* Cu4As6N12O (space group No. 217), at 9 GPa: PBEsol mean density of states in a window of roughly ±0.4 eV centred on E_F 0.518 states/eV per atom, near-E_F spin polarization -6.12 %, highest spin magnetic moment among all atomic sites 0.114 Bohr magnetons
* Mg2SnTe4 (space group I-42m): r2SCAN calculated E_g 1.3 eV
* InBiS2 (space group No. 12), at 1.5 GPa: r2SCAN mean density of states in a window of roughly ±0.2 eV centred on E_F 0.128 states/eV per atom
* Y2Cr2C3 (space group No. 12): HSEsol calculated E_g 0.0 eV
* Pd4InSn2Sb (space group No. 25): HSE06 atomic volume 19 Å^3/atom
* B5P2AsSb2 (space group No. 1), P1 atomic arrangement with 67% mixed pairs: LDA calculated E_g 1.0 eV
* H2V2O5 (space group C2/m), +1.2% biaxial strain in the (001) plane: r2SCAN magnetic moment per atom 0.2 μB per atom
* ordered Sc0.6Al0.4N (space group No. 119), constrained to the Sc3Ga2N5 lattice: B3PW91 calculated E_g 3.6 eV
* Cs2AlGaC4O12 (space group P-1): G0W0+BSE E_B of the lowest-lying direct exciton 2.198 eV, RI at 589 nm (incl. excitons) 1.644
* LaTiFe2Ge2 (space group No. 164): PBEsol mean density of states in a window of roughly ±0.2 eV centred on E_F 0.674 states/eV per atom
* Sn3Ge2Pb7 (space group No. 156): revTPSS (remark: doubtful: it includes the strain energy of another functional's geometry) formation energy 0.3 eV per atom
* V2MnPd9 (space group No. 123): r2SCAN formation energy -0.3 eV per atom
* cubic titanium(III) fluoride: r2SCAN magnetic moment per atom 0.2 μB per atom
* Li2MnSnS4 (space group No. 7): r2SCAN+rVV10 magnetic moment per atom 0.6 μB per atom
* ordered Ga0.4Al0.6As0.2Sb0.8 (space group No. 8): PET-OMat-S (machine-learned potential) atomic volume 29 Å^3/atom
* PdCo2PtGe2 (space group No. 38): HSE06 magnetic moment per atom 0.0 μB per atom
* VSnSe3Te (space group No. 8), constrained to the VPtSe3Te lattice: r2SCAN+D3(BJ) magnetic moment per atom 0.2 μB per atom
* GaAl4AsSb4 (space group Cm): HSE12s calculated E_g 1.4 eV
* SbSeCl (space group No. 11): PET-OMAD-S+D3(BJ) (machine-learned potential) atomic volume 26 Å^3/atom
* HgCu4S5 (space group No. 82): revTPSS (remark: doubtful: it includes the strain energy of another functional's geometry) formation energy 0.0 eV per atom
* NpSn3 (space group No. 123): PBEsol lattice constant a 4.586 Å, c lattice constant 4.534 Å, mass density 10.33 g/cc, mean nearest-neighbor separation 3.224 Å, distance from neptunium to the closest atom in its first coordination shell 3.224 Å, distance from neptunium to the furthest atom in its first coordination sphere 3.243 Å
* ordered Mg0.25Hg0.5Zn0.25Te (space group No. 115): r2SCAN+rVV10+SOC electron effective mass 0.06 m_e
* Rb2KNaCu2Sb2 (space group Pm): PET-OMat-S (machine-learned potential) (remark: without LO-TO splitting) highest optical phonon frequency at Γ 234 cm⁻¹
* Sr3NiO4 (space group No. 221), constrained to the Sr3PbO4 lattice: AM05+U magnetic moment per atom 0.2 μB per atom
* BaCrO4 (space group I41/a): LAK calculated E_g 2.8 eV; vs expt.: BaCrO4 (Pnma): band gap = 2.63 eV (powder, UV-visible diffuse reflectance)
* Ca2CdSbBi (space group No. 36): HSE06 formation energy -0.8 eV per atom
* ordered HfZrCSe0.5S0.5 (space group No. 156), P3m1 atomic arrangement with 37% mixed pairs: HSE06 calculated E_g 0.0 eV
* Mn2Co3Ge (space group No. 164): PBEsol atomic volume 11 Å^3/atom
* HgInTeI (space group No. 156): LDA (remark: without LO-TO splitting) highest optical phonon frequency at Γ 198 cm⁻¹
* ordered YTe0.5S0.5 (space group No. 194): BEEF-vdW atomic volume 25 Å^3/atom
* ZrPt2SSe5 (space group No. 8): LDA (remark: doubtful: it includes the strain energy of another functional's geometry) formation energy -0.7 eV per atom
* PdAu3Sn6 (space group No. 156): SevenNet-0 (machine-learned potential) formation energy -0.3 eV per atom